Calculated properties

At the r²SCAN+rVV10 level, 2H-molybdenum ditelluride (biaxially strained by -3% in the (0001) plane) shows a softest optical mode frequency at q = 0 (negative if unstable) of 23.92 cm^-1, an isotropic average of the lattice thermal conductivity tensor at 300 K of 18.75 W/mK, a κph(300 K) perpendicular to the c axis of 26.87 W/mK, a phonon thermal conductivity along the c-axis at 300 K of 2.525 W/mK and an average lattice thermal conductivity of the isotopically pure crystal at 300 K of 19.99 W/mK. As measured, unstrained MoTe2 (P63/mmc) has a thermal conductivity of 2.5 W/(m K) (single crystal, along c, 300 K, TDTR) and a thermal conductivity of 19 W/(m K) (single crystal, in the basal plane, 300 K, beam-offset TDTR).